DFT results

As1 S1 Se2 Tl3 (space group Cm), (010) surface, 4.8 Å slab / PBEsol / surface energy γ: 0.25 J m-2
Nb2AlC MAX phase (space group P6_3/mmc), (10-10) surface, 8.1 Å slab / r2SCAN (remark: doubtful: it includes the strain energy of another functional's geometry) / surface energy γ: 2.94 J m-2
Ca2 Pb3 Sb1 Sn2 (space group P-4m2) / PBE / calculated density: 7.540 g/cc / avg. NN distance r_NN: 3.398 Å / a-axis lattice constant: 4.806 Å / cell length c: 10.12 Å / average distance d_avg from Sn to the 12 nearest atoms: 3.459 Å / average distance d_avg from Sb to the 12 nearest atoms: 3.467 Å
As3 Ga2 In2 P1 (space group R3m) / LDA / enthalpy of formation: -0.23 eV per atom
Mg3 Pb1 Se2 Te2 (space group R3m), Cu substituting for Mg (Cu_Mg) (site 1 of 3), sublattice concentration 1/12 / PBE / a-axis lattice constant: 4.129 Å / cell length c: 41.62 Å / average bond length at the dopant site (6 nearest neighbors): 2.819 Å / volumetric strain based on volume per atom: -1.072 %
Ba1 Ge1 Mn1 (space group P4/nmm), (100) surface, 9.9 Å slab / r2SCAN (remark: doubtful: it includes the strain energy of another functional's geometry) / surface energy γ: 1.09 J m-2
Hf3 N5 Zr2 (space group C2/m) / SevenNet-0 (machine-learned potential) / Voigt–Reuss–Hill shear modulus: 96.07 GPa / polycrystalline Young's modulus (Hill): 257.9 GPa / isotropic Poisson ratio (VRH): 0.342 / polycrystalline longitudinal sound velocity: 6.046 km/s / polycrystalline transverse sound velocity: 2.961 km/s / θ_D^el: 433.2 K
Cu1 Hf1 In1 O4 (space group Imma) / LDA / m_h* (harmonic average over directions): 2.094 m_0
N2 Si1 Zn1 (space group P3m1), (11-20) surface, 9.2 Å slab / SevenNet-l3i5 (machine-learned potential) / surface energy γ: 0.94 J m-2
Ca1 Mg4 Sr1 (space group P6_3mc), (10-10) surface, 16.5 Å slab / r2SCAN / E_vac − E_F: 3.01 eV
SnCuO2 (space group P4mm), sheet, 2 layers / revPBE+D3(BJ) (remark: doubtful) / electronic density of states near the Fermi level (within about 0.2 eV): 0.274 states/eV per atom
Rh1 Ru1 (space group R-3m), neutral O in an interstitial position (O_i), rhodium-rich, 32 atoms/cell / PBE (remark: doubtful: it includes the strain energy of another functional's geometry) / defect formation energy: 2.09 eV
Al1 B1 N2 (space group Cm), (010) surface, 8.2 Å slab / HSE06@PBE / E_vac − E_VBM: 5.61 eV
MoTe2 (space group P21/m), sheet, 2 layers / rev-vdW-DF2 / E_vac − E_F: 4.72 eV; vs experiment: MoTe2 (1T' (monoclinic), P21/m): work function 4.5 eV (film, UPS)
Al8 Nb1 Ti2 (space group Cm) / PBE / mean atomic volume: 16.1 Å3/atom
Al1 Au1 P2 Pt10 (space group Pmmm) / r2SCAN (remark: doubtful) / electronic density of states near the Fermi level (within about 0.4 eV): 0.435 states/eV per atom